Calculated properties

r2SCAN run on orthorhombic FeP₄ (space group #20) finished: a-axis lattice constant = 4.989 Å, lattice parameter b = 10.21 Å, cell length c = 5.530 Å, D_calc = 4.241 g/cm³, mean NN distance = 2.178 Å, closest atom–atom distance = 2.157 Å [observed: a = 5.005, b = 10.213, c = 5.53 Å (diffraction, on the paper's own axes), density = 4.22 g/cm³ (orthorhombic high-pressure (p), 298 K, X-ray density)]